| Compound | Space group | System | Functional | Computed smallest direct gap [eV] | measured |
|---|---|---|---|---|---|
| BaCdO2 | #152 | in the unit cell of BaZnO2 | LAK | 2.621 | - |
| HfOsIrAl | F-43m | - | GGA-PBEsol | 0.338 | - |
| HgCd2S2Se | #160 | in the unit cell of HgMg2S2Se | r2SCAN+D3(BJ)-ATM | 0.609 | - |
| ordered In0.2Al0.8As0.8Sb0.2 | #119 | in the unit cell of GaAl4As4Sb | r²SCAN | 1.406 | - |
| ordered Bi2Te1.5S1.5 | #31 | shear strain of +0.75% between the [010] and [100] directions | GLLB-SC | 1.516 | unstrained Bi2Te1.5S1.5 (alloy, R-3m): band gap = 0.2 eV (ARPES at 10-80 K) |
| A-type lanthanum oxide | - | shear strain of +2.4% between the [0001] and [11-20] directions | evGW0@r2SCAN | 5.865 | La2O3 (C-form, Ia-3): optical gap = 5.6 eV (film, onset of strong absorption, UV absorption edge) |
| Na2LiTaS4 | #111 | uniaxial strain ε = -1% along [100] | r²SCAN | 3.656 | - |
| LiSn2I5 | #5 | uniaxial strain ε = -1% along [100] | HSE | 1.913 | - |
| ordered Sn0.875Ge0.125AsSe | #3 | external pressure of 4 GPa | DD-r2SCANH | 1.772 | - |
| FeSi-type RuSi | P213 | +1.5% uniaxial strain along [001] | WC | 0.322 | unstrained RuSi (P213): band gap = 0.31 eV (activated resistivity) |
| MgIn2GeN4 | I-42m | - | GGA-PBEsol | 0.851 | - |
| Si3GeSn2 | I-4m2 | +2% biaxial strain in the (001) plane | HSE | 0.558 | - |